Calculated properties

Cr8O21 (P-1)
functional: r2SCAN
density: 3.09 g/cc
energy relative to competing phases: 25 meV per atom
cohesive energy (E_coh): 4.84 eV/atom

Y4MnSe7 (Cm)
functional: r2SCAN
TDDFT absorption depth at 30.4 nm: 30.1 nm
TDDFT absorption depth at 58.4 nm: 27.1 nm
R(30.4 nm) from TDDFT: 0.78 %
R(58.4 nm) from TDDFT: 3.9 %

ScGeTe4 (P-1)
functional: r2SCAN+D4
B_0: 16 GPa

Ba5In4Te4S7 (Imm2)
functional: HSE06
theoretical VBM–CBM gap: 2.09 eV
measured: band gap = 2.13 eV (optical absorption edge)

MgAl2SiN4 (I-42m), temperature: 300
functional: PBEsol
largest eigenvalue of the κ_l tensor at 300 K (Peierls–Boltzmann equation, DFT-PBEsol): 111.60 W/(m K)
directionally averaged isotopically pure lattice thermal conductivity κ_lat at 300 K from the Boltzmann transport equation with the PBEsol functional: 115.95 W/(m K)
τ_4ph⁻¹/τ_tot⁻¹ of heat-carrying modes (300 K, BTE, PBEsol): 2.0 %
thermal-conductivity-weighted median phonon mean free path Λ_50 at 300 K (Boltzmann transport, PBEsol): 155.9 nm
κ_L along a at 300 K (PBEsol, phonon BTE): 111.60 W/(m K)
lattice thermal conductivity along the b axis at 300 K from the Boltzmann transport equation with PBEsol: 111.60 W/(m K)

Hg2CdS3 (Imm2)
functional: HSE06
magnetic moment: 0.00 Bohr magnetons per atom

ZrSnO4 (Cmmm)
functional: r2SCAN, harmonic
phonon cutoff frequency from r2SCAN: 770 cm^-1
lowest r2SCAN vibrational frequency among modes that double the unit cell (negative for an imaginary mode): 69 cm^-1
ω_upper/ω_lower of the lowest phonon gap (r2SCAN, 1 if none): 1
volumetric lattice heat capacity C_V/V at 298 K from r2SCAN harmonic phonons: 2.507 MJ/(m³·K)

NbSb3O7 (P-1), (1-11) face
functional: r2SCAN+rVV10
ionization energy: 5.29 eV

Sc5Pt4Hg (R-3m)
functional: r2SCAN
theoretical VBM–CBM gap: 0.00 eV

Nb2SiC (P63/mmc), (10-10) surface
functional: r2SCAN
specific surface energy: 1.98 J/m2

ordered Hg0.25Zn0.75O (Pmn2_1)
functional: r2SCAN
lattice thermal conductivity along the a axis at 300 K from the Boltzmann transport equation with r2SCAN: 4.65 W/(m K)
b-axis κ_l at T = 300 K obtained by solving the BTE with the r²SCAN functional: 3.48 W/(m K)
lattice contribution to the c-axis thermal conductivity at 300 K from Boltzmann transport theory at the r2SCAN level: 5.41 W/(m K)
phonon MFP at 50% of cumulative κ_L at 300 K from the Boltzmann transport equation with r2SCAN: 13.1 nm
r2SCAN-BTE orientationally averaged lattice thermal conductivity at 300 K in the isotopically pure limit: 4.64 W/(m K)
Γ_4ph/Γ_total of heat-carrying phonons at 300 K (r2SCAN, BTE): 20.0 %

Sr2Bi2O2Te3 (C2/m)
functional: r2SCAN+rVV10
theoretical VBM–CBM gap: 1.05 eV

RbB6 (Pm-3m)
functional: r2SCAN
density: 3.22 g/cc
energy relative to competing phases: -9 meV per atom
cohesive energy (E_coh): 5.42 eV/atom
DOS(E_F): 0.19 per eV per atom

Hg2Tl7 (P-3m1)
functional: r2SCAN
heat of formation: -0.01 eV/atom

MgMnF5 (C2/c)
functional: r2SCAN+U
maximum magnetic moment on an individual atom: 3.26 μ_B
J_s: 0.00 T
magnetic energy difference ΔE = E_other − E_FM (lowest-energy other order): -1 meV per magnetic atom

MgV2(AsO4)2F2 (P1)
functional: r2SCAN+U
modulus of elasticity in shear: 29 GPa
Young modulus: 77 GPa